Simulation summary

According to SevenNet-l3i5 (machine-learned potential), monoclinic Cu11Mn3 [C2/m] has a ΔH_f of 0.06 eV per atom.
As measured, Nb5Se4 (I4/m) has a band gap of 0 eV (a metal, no gap). According to rev-vdW-DF2, tetragonal Nb5Se4 [I4/m] has a calculated bandgap of 0.00 eV.
According to r2SCAN, tetragonal CrO4Sc [I41/amd] (starting space group Fddd) has a magnetization M of 0.17 μB per atom.
According to r2SCAN, tetragonal BaIrPb [P4/nmm] (P = 2 GPa) has a volume strain ε_V of -4.842 %.
According to PBEsol, orthorhombic Mg3O4Zn [Pmmm] (under biaxial strain of +2% in the (100) plane) has a first-shell O bond distance (max.) of 2.155 Å and a (100) out-of-plane strain of -0.988 %.
At the EAM (force field) level, orthorhombic AlCoPtTi [Pmma] (ε_[010] = +0.75%, uniaxial) shows a volume of 14.7 Å³ per atom.
In the lab, Bi2GeO5 (orthorhombic, Cmc21) shows an optical gap of 3.35 eV (powder, nanostructure, from absorption edge near 370 nm, nanosheet microflowers, UV-vis diffuse reflectance). According to HSE06, orthorhombic Bi2GeO5 [Cmc21] (under biaxial strain of -1.5% in the (001) plane) has a calculated bandgap of 3.62 eV.
At the r2SCAN level, Ti4Ir2Co4NiPtAl4 [I-42m] shows a mean density of states in a window of roughly ±0.4 eV centred on E_F of 0.331 states/eV per atom, a near-E_F spin polarization of 71.08 % and a largest local spin magnetic moment μ_spin of 1.459 μB.
At the RPA@r2SCAN level, tetragonal CuMg2 [P4/mmm] shows a structural energy difference relative to the P-3m1 form of -61.01 meV atom⁻¹.
When Fe (Im-3m) is measured, the saturation moment per atom is 2.2 μB (bcc). According to MVS, alpha-Fe has a magnetization M of 2.63 μB per atom.
According to HSE06, tetragonal AuCaGa2Pd [I-4m2] (P = 2.5 GPa) has a mean density of states in a window of roughly ±0.2 eV centred on E_F of 0.356 states/eV per atom.
According to r2SCAN, orthorhombic Cs2S2Se [Cmc21] (uniaxial [001] strain of -3%, laterally clamped) has a calculated bandgap of 1.45 eV.